Calculated properties

According to SOGGA, CoPdSi2 (space group P2_1/m) (1/1 SL) has a mean atomic volume of 12.8 Å³/atom. At the DFT-HSE06 level, α-calcium fluoride shows a mean atomic volume of 13.6 Å³/atom. In experiments on it, the volume is 13.58 Å³/atom (diffraction). According to PET-OMat-S (machine-learned potential), Mg4RhNiAuAg (space group R-3m) (2 + 2 superlattice) has a mean atomic volume of 16.4 Å³/atom. At the DFT-PBEsol level, CoIr2PdSi2Ge2 (space group Pm) (1/1 SL) shows a mean atomic volume of 14.2 Å³/atom. At the DFT-PBEsol level, Ca2Pd4SnGeSi2 (space group P4mm) (2/2 SL) shows a mean atomic volume of 18.6 Å³/atom. At the DFT-PBEsol level, UAsSe (space group P4/nmm) shows a mean atomic volume of 20.9 Å³/atom. As measured, it has a volume of 22.11 Å³/atom (diffraction). According to DFT-HSE06, MoWRhCo (space group Pmmm) (2/2 SL) has a mean atomic volume of 13.5 Å³/atom. At the DFT-PBEsol level, Mn3Co (space group Pmmn) shows a mean atomic volume of 10.1 Å³/atom. At the DFT-PBEsol level, TaMoN (space group P4/nmm) shows a mean atomic volume of 12.2 Å³/atom. When it is measured, the volume is 12.34 Å³/atom (diffraction). According to MACE-MPA-0 (machine-learned potential), AgCuAuI2Br2 (space group P-4) (2/2 SL) (remark: doubtful: it relaxed to a cell whose proportions differ from the given one's by over 8%) has a mean atomic volume of 33.0 Å³/atom. According to DFT-r2SCAN, InBiTeSe (space group P3m1) (3/3 SL) has a mean atomic volume of 31.1 Å³/atom. At the PET-OMAD-S (machine-learned potential) level, RbGaAsH (space group P6_3mc) shows a mean atomic volume of 22.6 Å³/atom. At the DFT-PBEsol level, Cs4Cd4P2BiSb (space group P4mm) (1/1 SL) shows a mean atomic volume of 32.3 Å³/atom. According to MACE-MPA-0 (machine-learned potential), B2AsP (space group P-4m2) (3/3 SL) has a mean atomic volume of 12.7 Å³/atom. According to DFT-r2SCAN, SnSi2Ge2C (space group Pc) (2/2 SL) has a mean atomic volume of 19.3 Å³/atom. According to DFT-PBEsol, Cr3Mo3Si2 (space group R32) (1/1 SL) has a mean atomic volume of 12.8 Å³/atom. According to DFT-PBEsol, HgGeSe (space group Pmmn) has a mean atomic volume of 24.5 Å³/atom. At the MACE-MPA-0+D3(BJ) (machine-learned potential) level, Ti2Fe3As2 (space group R3m) shows a mean atomic volume of 12.7 Å³/atom. According to DFT-r2SCAN, Lu2TaNbO8 (space group C2) (1/1 SL) has a mean atomic volume of 11.8 Å³/atom. According to GFN1-xTB (tight binding), B8 aluminum phosphide has a mean atomic volume of 17.6 Å³/atom. At the PET-OMat-S (machine-learned potential) level, TiV2Mo (space group Immm) shows a mean atomic volume of 14.9 Å³/atom. At the BEEF-vdW level, ZrNb2Mn (space group P4/mmm) shows a mean atomic volume of 17.5 Å³/atom. At the r²SCAN+rVV10 level, Ti3Pb (space group Pm-3n) (remark: doubtful: the cells may be in different spin or electronic states, so their differences needn't come from the stated change) shows a mean atomic volume of 18.6 Å³/atom. At the DFT-PBEsol level, platinum diselenide (space group Pa-3) shows a mean atomic volume of 19.3 Å³/atom. When PtSe2 (P-3m1) is measured, the volume is 20.18 Å³/atom (diffraction). At the MACE-MPA-0 (machine-learned potential) level, RhPtAg (space group P2/m) (1/1 SL) shows a mean atomic volume of 15.8 Å³/atom. According to DFT-PBEsol, Y4AlGaSn4 (space group Pmmn) (2/2 SL) has a mean atomic volume of 24.7 Å³/atom. At the PET-OMat-S (machine-learned potential) level, Hf2TaWSi2 (space group Pmn2_1) (2/2 SL) shows a mean atomic volume of 17.2 Å³/atom. At the MACE-MPA-0 (machine-learned potential) level, Nb2Co2In (space group P4/mbm) shows a mean atomic volume of 15.4 Å³/atom. According to DFT-PBEsol, LiIn2AsS2 (space group I-4m2) has a mean atomic volume of 24.2 Å³/atom. At the PET-MAD-S 1.6 (machine-learned potential) level, Sr2AgHgBi2 (space group P3m1) (1/1 SL) shows a mean atomic volume of 31.2 Å³/atom. At the DFT-HSE06 level, TiWMoCo (space group Imm2) shows a mean atomic volume of 14.9 Å³/atom. According to MACE-MPA-0 (machine-learned potential), CoAgPtNiAl4 (space group Pmmm) (1 + 1 superlattice) has a mean atomic volume of 13.5 Å³/atom.